Within revPBE+D3, BaSnS2 (No. 14) is found to have a V/N of 28 Å³/atom. In experiments on it, the volume is 28.57 Å³/atom (diffraction).

tetragonal TiBe12 was studied in PBE0, where its V/N equals 8 Å³/atom.